Ti3Co5B2 (P4/mbm): theory against experiment

### Lattice constant c
| source | value | notes |
|---|---|---|
| DFT-PBE | 3.046 Å | calculated |
| DFT (r2SCAN) | 3.046 Å | calculated |
| expt. | 3.038 Å | diffraction |

### Lattice constant a
| source | value | notes |
|---|---|---|
| DFT-PBE | 8.441 Å | calculated |
| DFT (r2SCAN) | 8.353 Å | calculated |
| expt. | 8.489 Å | 298 K |

### Volume
| source | value | notes |
|---|---|---|
| DFT (r2SCAN) | 10.82 Å³/atom | calculated |
| DFT-PBE | 10.85 Å³/atom | calculated |
| expt. | 10.95 Å³/atom | diffraction |